| Compound | Space group | Case | Functional | Remark | Result | measured |
|---|---|---|---|---|---|---|
| NiAs-type PtSb | - | - | DFT-LDA | - | lowest zone-center optical phonon frequency (negative if imaginary) 54.61 1/cm | - |
| layered alpha-lithium aluminate | - | - | DFT (PBEsol) | - | mh* (harmonic average over directions) 1.765 m_0; G_VRH 107.2 GPa; Hill Young's modulus EH 259.0 GPa; second-order elastic constant C11 412.0 GPa; second-order elastic constant C12 88.50 GPa | - |
| rhombohedral calcium titanate (CaTiO3) | R-3 | - | optB88-vdW | - | enthalpy of formation -3.55 eV atom⁻¹ | CaTiO3 (Pnma): formation enthalpy -1660.6 kJ/mol (298 K) |
| fcc gold | - | - | r2SCAN meta-GGA | - | near-Fermi-level density of states (DOS, window half-width ≈ 0.2 eV) 0.270 states/eV per atom; mean Fermi speed 14.27 10⁵ m/s; Drude plasma energy ħω_p averaged over directions 9.144 eV; direction-averaged resistivity scaling figure of merit (ρ0λ) 8.504 10⁻¹⁶ Ω m² | plasma energy 9.1 eV (Drude plasma energy) |
| Mg3ZnS4 | P-43m | - | DFT (PBEsol) | - | bulk modulus 63 GPa | - |
| hexagonal HfNbN2 | P-6m2 | with the lattice vectors of HfWN2 | DFT (PBEsol) | - | calculated energy band gap 0.00 eV | - |
| Ba2AsCl | R-3m | - | r2SCAN meta-GGA | - | atomic volume 36.7 Å³/atom | - |
| rhombohedral MgAg | R-3m | - | DFT (PBEsol) | - | bulk modulus 73 GPa | MgAg (Pm-3m): bulk modulus 66 GPa |
| rhombohedral PdZnF6 | R-3 | - | HSE06@PBE | - | calculated smallest direct gap 3.809 eV | - |
| NaCl-type magnesium selenide | - | - | DFT (PBEsol) | - | bulk modulus 65 GPa | bulk modulus 62.8 GPa (powder, energy-dispersive X-ray diffraction under pressure) |
| Zn2STe | R3m | - | LAK | - | calculated energy band gap 1.02 eV | ZnS0.5Te0.5 (alloy): band gap 2.36 eV |
| zinc-blende BeS | F-43m | +3% uniaxial strain along [111] | PBEsol on HSE06 bands + SOC | - | spherically averaged electron mobility μn (300 K) 477.0 cm² V⁻¹ s⁻¹; electron mobility parallel to the applied stress at 300 K 484.2 cm² V⁻¹ s⁻¹; electron mobility μe at 300 K averaged over directions normal to the stress axis 473.3 cm² V⁻¹ s⁻¹; directionally averaged hole mobility at 300 K 169.7 cm² V⁻¹ s⁻¹; hole mobility parallel to the applied stress at 300 K 70.05 cm² V⁻¹ s⁻¹; average hole mobility perpendicular to the stress at 300 K 219.6 cm² V⁻¹ s⁻¹ | - |
| trigonal ordered Ga0.5Al0.5N | P3m1 | +2% (11-20) biaxial strain | SevenNet-0 (machine-learned potential) | - | atomic volume 11.5 Å³/atom | - |
| γ-TiAl | P4/mmm | at 5 GPa | r2SCAN meta-GGA | - | in-plane ρ0 × λ (⊥ c) 8.212 10⁻¹⁶ Ω m²; ρ × λ parallel to the c axis 10.39 10⁻¹⁶ Ω m² | - |
| fluorite-type AuGa2 | - | - | DFT (PBEsol) | - | second-order elastic constant C44 26.48 GPa; νH 0.398; polycrystalline longitudinal elastic wave velocity vl 3.367 km s⁻¹; transverse acoustic velocity vT in polycrystalline form 1.384 km s⁻¹; elastic Debye temperature θD 175.6 K | Debye temperature 192 K (calorimetric, specific heat at 1.4-4.2 K) |
| fluorite-type AuIn2 | - | +1% (111) biaxial strain | WC+SOC | - | near-Fermi-level density of states (DOS, window half-width ≈ 0.2 eV) 0.352 states/eV per atom; mean Fermi speed 10.99 10⁵ m/s | - |
| trigonal GaBP2 | P3m1 | - | DFT (PBEsol) | doubtful: the gap is so narrow that the bands may be inverted | me* 0.32 m_0 | - |
| hexagonal KAu2 | P6/mmm | - | DFT (PBEsol) | - | resistivity ρ at 300 K 12.2 μΩ cm | - |
| tetragonal ScAg2 | I4/mmm | - | DFT (PBEsol) | - | calculated energy band gap 0.00 eV | - |
| cubic mercury telluride (HgTe) | F-43m | - | WC | - | calculated energy band gap 0.00 eV | band gap 0 eV (a semimetal, at an unstated temperature) |
| tetragonal lutetium arsenate (LuAsO4) | I41/amd | - | PET-OMAD-S (machine-learned potential) | - | bulk modulus 118 GPa | - |
| hexagonal ZrWC2 | P-6m2 | - | DFT (PBEsol) | without LO-TO splitting | highest-frequency Γ mode without LO–TO splitting 744 1/cm | - |
| trigonal InGaAlN3 | P3m1 | -1.6% (0001) biaxial strain | PET-MAD-S 1.6+D3(BJ) (machine-learned potential) | - | strain-induced change in total energy 7.843 meV atom⁻¹; ⟨σ∥⟩ (tension positive) -6.546 GPa | - |
| rhombohedral indium fluoride (InF3) | R-3c | - | PET-OMAD-S (machine-learned potential) | - | atomic volume 15.3 Å³/atom | volume 15.19 Å³/atom (diffraction) |
| rocksalt calcium sulfide | - | +1% strain applied along the [001] axis | PBE0@PBE | - | calculated smallest direct gap 5.109 eV | unstrained CaS (Fm-3m): smallest direct gap 5.34 eV |
| B1 sodium chloride | - | (001) in-plane biaxial strain of +1.5%, no out-of-plane cell relaxation | HSE06 hybrid DFT | - | calculated energy band gap 6.48 eV | unstrained NaCl (Fm-3m): band gap 8.75 eV |
| C15 yttrium dialuminide | - | - | DFT (PBEsol) | - | atomic volume 19.8 Å³/atom | - |
| B1 magnesium oxide | - | +2% (111) biaxial strain | PBE+D3(BJ) | - | atomic volume 9.6 Å³/atom | unstrained MgO (Fm-3m): volume 9.33 Å³/atom (diffraction) |
| 2H-SnS2 | P-3m1 | - | GW (G0W0 from PBE) | - | calculated smallest direct gap 2.453 eV | smallest direct gap 2.88 eV (CdI2 type, single crystal, forbidden direct transitions, optical absorption) |
| hexagonal lanthanum oxysulfide | P-3m1 | +1.5% (0001) biaxial strain | DFT (PBE) | - | calculated energy band gap 3.11 eV | - |
| tetragonal TlYSe2 | I4/mcm | - | DFT (PBEsol) | doubtful | average high-frequency dielectric constant 11.07; static refractive index n(0) averaged over directions 3.327 | - |
| CaCu5-type YCu5 | - | - | DFT (PBEsol) | - | near-Fermi-level density of states (DOS, window half-width ≈ 0.2 eV) 0.524 states/eV per atom; G_VRH 50.67 GPa; Hill Young's modulus EH 134.1 GPa; second-order elastic constant C11 185.5 GPa; second-order elastic constant C12 89.63 GPa; second-order elastic constant C13 92.86 GPa | - |